Calculated properties

Formula  Space group  System  Functional  Remark  Result  experiment
K1 O3 Rb1 Sn2  R-3m, No. 166  -  r²SCAN  -  bulk modulus 30 GPa  -
As1 In8 P1 Sb6  Imm2, No. 44  -  SevenNet-l3i5 (machine-learned potential)  -  longitudinal speed of sound in a polycrystal 3.388 km/s; transverse speed of sound in a polycrystal 1.673 km/s; elastic Debye temperature 171.9 K  -
Ga2 In1 Sb3 (010)  Imm2, No. 44  6.7 Å film  PBE+D3(BJ)  -  ionization energy 4.56 eV  -
K2NiF4-type potassium tetrafluoromanganate(II)  -  (001) surface plane, 6.6 Å film  GGA-PBEsol  -  electron affinity 1.14 eV  -
m-hafnium oxide  -  -  GGA-PBEsol  -  formation energy -3.69 eV/atom  formation enthalpy = -1144.7 kJ/mol (monoclinic, 298 K)
Ga4TeSe2S  Cm  -  MACE-MPA-0+D3(BJ) (machine-learned potential)  -  shear modulus (Hill average) 19.46 GPa; Young's modulus (Hill average) 48.63 GPa; highest zone-centre vibration of the computed cell 291.1 cm⁻¹; energy of mixing from Ga4Se3S and Ga4Te3S in the Cm structure 8.001 meV/atom; Poisson's ratio (Hill average) 0.249  -
In1 La6 Mg1  Cm, No. 8  point defect La_{i}^{0}, 24-atom cell  GGA-PBE  -  largest shift of a host atom 2.609 Å  -
F3 Li1 Na2 (10-10)  P-3m1, No. 164  8.2 Å film  GGA-PBE  -  mean distance to the nearest neighbour 2.039 Å; distance between the film's outermost nuclei 7.397 Å; shortest distance between two atoms 1.820 Å  -
rock-salt TiN  Fm-3m  (110) surface, 5.9 Å film  GGA-PBEsol  -  work function 3.35 eV  TiN (Fm-3m): work function = 4.5 eV (approximate value)
Cu1 Rb1 Te1 (100)  P4/nmm, No. 129  11.8 Å film  GGA-PBE  -  surface energy 0.12 J/m2  -
Cd3S2Se  P31m  -  GGA-PBE  -  computed widest gap near the Fermi level 0.964 eV; computed gap between filled and empty levels 0.964 eV  -
Ge1 O8 Si1 Sn2  Cmm2, No. 35  point defect Li_{i}^{0}, 24-atom cell  GGA-PBE  -  largest shift of a host atom 0.137 Å  -
HfZrN2  Pmmn  (100) surface, 6.3 Å film  GGA-PBEsol  -  work function 3.88 eV  -
Ge1 Si3 Sn2  Imm2, No. 44  -  GGA-PBE  -  formation energy 0.15 eV/atom  -
CdGePAs  R3m  (11-20) surface, 6.1 Å film  MACE-MPA-0 (machine-learned potential)  -  surface energy 0.19 J/m2  -
zinc-blende BP  F-43m  neutral B vacancy, 54-atom cell, P-rich  PW91  doubtful: it includes the strain energy of another functional's geometry  formation energy 2.77 eV  -
Hg3Zn2CdS3Se3  P31m  (10-10) surface, 12.4 Å film  GGA-PBEsol  -  electron affinity 4.70 eV  -
Pd2 Pt3 (001)  C2/m, No. 12  13.1 Å film  GGA-PBEsol  -  work function 4.92 eV  -
B2 CoFe  -  point defect V_{Fe}^{0}, 32-atom cell  GGA-PBEsol  doubtful  density of states within about 0.4 eV of the Fermi level 0.651 states/eV per atom; spin polarisation near the Fermi level -46.24 %  -
Rh  -  (0001) film, about 11 Å thick, with Ru for the outermost Rh  GGA-PBEsol  -  density of states within about 0.2 eV of the Fermi level 1.520 states/eV per atom  -
chalcopyrite CuInSe2  I-42d  (110) surface, 4.1 Å film  GGA-PBEsol  -  ionization energy 5.35 eV  CuInSe2 (I-42d): ionisation energy = 5.65 eV (single crystal, (011) face, photoelectron spectroscopy)
C3 Nb1 Ta2 (10-11)  P-62m, No. 189  7.5 Å film  GGA-PBEsol  -  work function 4.87 eV  -
Al1 N6 Sc3 Y2 (010)  C2/m, No. 12  9.7 Å film  rVV10  -  ionization energy 3.14 eV  -
La2 O9 Si1 Ti2  C2/m, No. 12  point defect Si_{i}^{0}, 28-atom cell, from the pure elements  SevenNet-l3i5+D3(BJ) (machine-learned potential)  -  formation energy 3.13 eV  -
C1 N2 V2 Zr1 (11-20)  P3m1, No. 156  6.1 Å film  GGA-PBEsol  -  mean distance to the nearest neighbour 1.948 Å; distance between the film's outermost nuclei 4.696 Å; shortest distance between two atoms 1.881 Å  -
CdHgZn2S4  P3m1  -  Stillinger-Weber (force field)  -  bulk modulus 83 GPa  -
Al6 Co1 (001)  Immm, No. 71  9.8 Å film  MEAM (force field)  -  surface energy 0.95 J/m2  -
SnBi2Te4  -  I substituting for Te (6-fold site) in a sheet, 6.25% I  r²SCAN  doubtful: the moment doesn't fit the electron count, so bands are partly filled on this k-mesh  net spin moment of the cell 0.778 μB; largest spin moment on one atom 0.040 μB  -
aluminum thiophosphate (AlPS4)  P-42c, No. 112  point defect Zn_{Al}, 1 in 4  PBEsol+D3(BJ)  doubtful  net spin moment of the cell 0.000 μB; largest spin moment on one atom 0.000 μB  -
ordered Ga0.5Al0.5Sb  Cm, No. 8  -  GGA-PBE  -  lattice constant a 14.60 Å; lattice constant b 4.403 Å; lattice constant c 7.619 Å; density 4.688 g/cm³; mean distance to the nearest neighbour 2.693 Å; β of the conventional cell 100.1 °  -
beta-silicon nitride  -  point defect Li_{i}^{0}, 28-atom cell, Si-rich  r²SCAN  doubtful: it includes the strain energy of another functional's geometry  formation energy 2.67 eV  -
Ba2 Cu2 La1 O8 Ta1  P4/mmm, No. 123  point defect La_{Ba}^{0}, 28-atom cell  GGA-PBE  -  density of states within about 0.4 eV of the Fermi level 0.099 states/eV per atom  -